Calculated properties

According to PBEsol, a two-dimensional crystal of CaCl₂ (uniaxial strain εyy = -1.5%, y in-plane and ⊥ shortest lattice vector) has an electron affinity of 2.48 eV. At the PBE level, B2 ZrRu (cell parameters taken from CuZr) shows a calculated band gap of 0.00 eV. According to r2SCAN, Ba2ZnH6 (I4/mmm) has an electron effective mass of 0.46 m_e. According to r2SCAN, a two-dimensional crystal of BiSbSe₃ (-1.2% in-plane biaxial strain) has a strain-induced change in total energy of 2.745 meV atom⁻¹ and a mean in-plane stress (σxx + σyy)/2 (negative in compression) of -1.203 N/m. At the SevenNet-l3i5 (machine-learned potential) level, RuCaO₃ (I4/mcm) shows a mean atomic volume of 11.8 Å3/atom. In the lab, RuCaO3 (Pnma) shows a volume of 11.29 Å³/atom (diffraction). At the PET-MAD-S 1.6 (machine-learned potential) level, vacancy-ordered double perovskite Cs2SnCl6 (Fm-3m) shows a GH of 6.97 GPa, an E_VRH of 17.40 GPa, a single-crystal elastic constant C11 of 18.47 GPa, a single-crystal elastic constant C12 of 8.01 GPa, a single-crystal elastic constant C44 of 8.45 GPa and a Poisson's ratio (Voigt–Reuss–Hill average) of 0.248. According to MACE-MPA-0 (machine-learned potential), ordered CuAl₀.₅Ga₀.₅O₂ (P3̄m1) has a GH of 64.23 GPa, an E_VRH of 168.8 GPa, a single-crystal elastic constant C11 of 232.9 GPa, a single-crystal elastic constant C12 of 79.47 GPa, a single-crystal elastic constant C13 of 86.83 GPa and a single-crystal elastic constant C33 of 445.0 GPa. At the MACE-MPA-0 (machine-learned potential) level, FeLiS₂O₈ (C2/m) shows a mean atomic volume of 12.5 Å3/atom.